Calculated properties

r2SCAN predicts that CaCd₂Sb₂ [P3̄m1] (remark: without LO-TO splitting) has a highest zone-center phonon frequency of 166 cm⁻¹. PBEsol gives Al₇N₂P₄As [R3m] (using the Ga₇N₂P₄As cell parameters) (remark: without LO-TO splitting) a highest zone-center phonon frequency of 706 cm⁻¹. LDA predicts that ZrAuGa₂ [P4/mmm] (remark: without LO-TO splitting) has a highest zone-center phonon frequency of 232 cm⁻¹. PET-OMat-S (machine-learned potential) gives PtPdAgGa [P4mm] (remark: without LO-TO splitting) a highest zone-center phonon frequency of 215 cm⁻¹. MACE-MPA-0 (machine-learned potential) predicts that BaHfAs₂O₈ [C2/m] (remark: without LO-TO splitting) has a highest zone-center phonon frequency of 904 cm⁻¹. HSE06 gives LaIrGe₃ [I4mm] (remark: without LO-TO splitting) a highest zone-center phonon frequency of 259 cm⁻¹. HSE06+D3 predicts that Hf₂SnS₆ [P3̄m1] (at a pressure of 1.5 GPa) (remark: without LO-TO splitting) has a highest zone-center phonon frequency of 379 cm⁻¹. PET-OMat-S (machine-learned potential) gives YCuOS [P4/nmm] (remark: without LO-TO splitting) a highest zone-center phonon frequency of 531 cm⁻¹. r2SCAN gives Mg₃Te₂S [Cc] (-1.5% (001) biaxial strain) (remark: without LO-TO splitting) a highest zone-center phonon frequency of 327 cm⁻¹. SevenNet-l3i5 (machine-learned potential) predicts that V₈Ir [I4/mmm] (remark: without LO-TO splitting) has a highest zone-center phonon frequency of 268 cm⁻¹. PET-OMAD-S (machine-learned potential) gives Sr₂AlGeP [P2₁/m] (remark: without LO-TO splitting) a highest zone-center phonon frequency of 355 cm⁻¹. PBEsol predicts that NaRb2TlF6 [R-3] (remark: without LO-TO splitting) has a highest zone-center phonon frequency of 463 cm⁻¹. HSE06 gives Zn5S4Te [R3m] (at 4.5 GPa) (remark: without LO-TO splitting) a highest zone-center phonon frequency of 362 cm⁻¹. r2SCAN gives chalcopyrite CuGaS₂ (uniaxial [110] strain of -2%) (remark: without LO-TO splitting) a highest zone-center phonon frequency of 366 cm⁻¹. In the lab, unstrained CuGaS2 (chalcopyrite, I-42d) shows a highest zone-centre phonon of 372 cm⁻¹ (Raman spectroscopy). GFN1-xTB (tight binding) predicts that In3GaP4 [P3m1] (remark: without LO-TO splitting) has a highest zone-center phonon frequency of 362 cm⁻¹. r2SCAN gives HfTiAu₂ [P4mm] (at a pressure of 7.5 GPa) (remark: without LO-TO splitting) a highest zone-center phonon frequency of 272 cm⁻¹.